compound; symmetry; case; functional; remark; ionisation energy [eV]; measured
β-gallium selenide; P6_3/mmc; atomically thin sheet, 2-layer-thick film; HSE06@PBE; -; 5.88; GaSe (phase not stated): ionisation energy = 5.4 eV
KAg3Se2(110) slab; C2/m; thickness t = 12.7 Å; SCAN; -; 4.99; -
GeBiSbSe4; R3m; atomically thin sheet, 1 monolayer; DFT (LDA); doubtful; 5.21; -
Al2CTe; R3m; (11-20) surface, 7.3 Å film; DFT (PBE); -; 4.65; -
wurtzite gallium phosphide(10-10) slab; -; thickness t = 13.4 Å; SCAN; -; 5.50; GaP (F-43m): ionisation energy = 6.01 eV
mercuric sulfate(100) slab; Pmn2_1; thickness t = 16.4 Å; DFT (r2SCAN); -; 7.84; -
silver perrhenate(001) slab; I4_1/a; thickness t = 8.7 Å; DFT (r2SCAN); -; 7.41; -
SnGe2SeTe2; P3m1; (11-20) surface, 4.2 Å film; hybrid DFT (HSE06); -; 5.12; -
β-tin nitride(0001) slab; -; thickness t = 3.4 Å; DFT (LDA); doubtful: the cells may differ in a second way, such as a distortion that only some of them made, so their differences needn't come from the stated change; 6.20; Sn3N4 (Fd-3m): ionisation energy = 5.9 eV (film)
Sb2Se2Te; R-3m; atomically thin sheet, 3-layer-thick film; HSE03; -; 5.20; -
Hg5S2Se2Te(100) slab; Imm2; thickness t = 8.7 Å; DFT (PBEsol); -; 5.14; -
2H-gallium arsenide(11-20) slab; -; thickness t = 4.1 Å; DFT (PBE); -; 5.50; GaAs (F-43m): ionisation energy = 5.5 eV (sum of gap and electron affinity)
tin disulfide; -; atomically thin sheet; PBE+D3(BJ); -; 6.99; -
W2Mo3S3Se7; Cm; atomically thin sheet, 2-layer-thick film; r²SCANh; doubtful; 5.72; -
SnPtSSe3; -; atomically thin sheet; DFT (PBEsol); doubtful; 5.54; -
tetragonal germania(110) slab; -; thickness t = 12.7 Å; HSE06@PBE; -; 9.30; -